Simulation summary

The (11-20) facet of ordered Mg0.5Zn0.5O (P3m1, trigonal) (8.2 Å film) was studied in DFT-LDA (remark: doubtful: it includes the strain energy of another functional's geometry), where its surface energy per unit area equals 1.55 J/m². Within r²SCAN, NiCO3 (nickelous carbonate) (R-3c, rhombohedral) is found to have a maximum local spin moment of 1.681 μ_B. Experimentally, NiCO3 (R-3c) has an ordered moment of 1.9 μB (for Ni, at 4.5 K, by neutron diffraction, on a powder). Within GGA-PBEsol, the (11-20) facet of ordered Sn0.25Si0.75C (P3m1, trigonal) (6.4 Å film) is found to have an E_vac − E_VBM of 5.32 eV. Ruthenium incorporated on the cobalt sublattice (next to 6 Co, 2 Ni and 4 Rh) in RhCo2Ni (Pmm2, orthorhombic) (25% Ru) was studied in DFT-LDA, where its electronic DOS in a window of about ±0.4 eV centered on the Fermi energy equals 1.464 states/eV per atom, its spin polarization near the Fermi level equals -12.70 %, its total spin moment ms of the cell equals 7.171 μ_B and its maximum local spin moment equals 1.587 μ_B. The (010) surface of Al2InGa3Sb6 (Cm) (19.7 Å film) was studied in r²SCAN, where its surface energy per unit area equals 0.60 J/m². Within r²SCAN, the (001) facet of FeTi2S4 (C2/m, monoclinic) (10.1 Å film) is found to have a calculated band gap Eg of 0.00 eV. The (11-20) facet of InBP2 (R3m, rhombohedral) (3.6 Å film) was studied in GGA-PBEsol, where its calculated band gap Eg equals 1.17 eV. Within r²SCAN, copper incorporated on the zinc sublattice in ordered Cd0.5Zn0.5O (P3m1, trigonal) (1 in 9) is found to have a total spin moment ms of the cell of 1.01 μ_B and a maximum local spin moment of 0.647 μ_B.